Compound  Space group  System  Theory  Remark  Result  lab value
iron sulfide Fe3S4  C2/m  -  PBEsol  doubtful: it relaxed to a cell whose proportions differ from the given one's by over 8%  mean atomic volume 12.5 Å^3/atom  Fe3S4 (R-3m): volume 17.13 Å³/atom (diffraction)
Nb2TaMo3W3  Cm  -  HISS  -  DOS near EF (about ±0.4 eV) 0.389 states/eV per atom  -
rubidium sodium gold oxide RbNa2AuO2  Pnnm  (100) face, 11.2 Å film  HISS+SOC  -  calculated VBM–CBM gap 2.77 eV  -
ZrTiTe2Se2  P2/m  -  r2SCAN+D3(BJ)  -  mean atomic volume 26.5 Å^3/atom  -
Ca-Pd-Zn compound Ca2Pd3Zn  R-3m  Zr substitutional on Ca (Zr_Ca), 1 in 8  BLYP  doubtful: it includes the strain energy of another functional's geometry  energy of substitution 1.41 eV  -
zirconium iridium nickel silicide Zr2IrNi3Si4  P-4m2  Hf substitutional on Zr (Hf_Zr), 1 in 8  HSE06  -  DOS near EF (about ±0.4 eV) 0.270 states/eV per atom  -
Y2MnAsO8  I-4m2  (100) surface, 10.6 Å film  HSE06  -  surface formation energy 0.55 J/m^2  -
titanium antimonide Ti3Sb  Pm-3m  (311) face, 12.4 Å film  PBEsol  -  work function Φ 3.78 eV  -
Zr-In compound ZrIn6  Fm-3m  Ag substitutional on In (Ag_In), 1 in 24  r2SCAN+SOC  -  DOS near EF (about ±0.4 eV) 0.484 states/eV per atom  -
C-type Lu2Si2O7  -  Au substitutional on Si (Au_Si), 1 in 6  HSE06  -  calculated widest gap in the density of states around EF 2.169 eV; calculated E_gap (HOMO-LUMO) 1.975 eV; net spin magnetisation per cell 1 μ_B; maximum local spin moment 0.589 μ_B  undoped Lu2Si2O7 (C2/m): optical gap 7.15 eV (10 K, exciton peak in synchrotron VUV luminescence excitation)
Ti2MoMn3  P4/mmm  -  PBEsol  -  DOS near EF (about ±0.2 eV) 0.667 states/eV per atom; DOS spin polarization near EF -22.53 %; Hill-averaged shear modulus GH 93.76 GPa; polycrystalline Young's modulus (Hill) 246.8 GPa; C11 418.8 GPa; C12 132.4 GPa  -
Ba-Ag-Sn compound Ba3Ag2Sn2  -  thin film exposing the (001) face, about 8 Å thick (on the ordered crystal's own axes)  rMS-RPBEl  -  DOS near EF (about ±0.2 eV) 0.826 states/eV per atom  -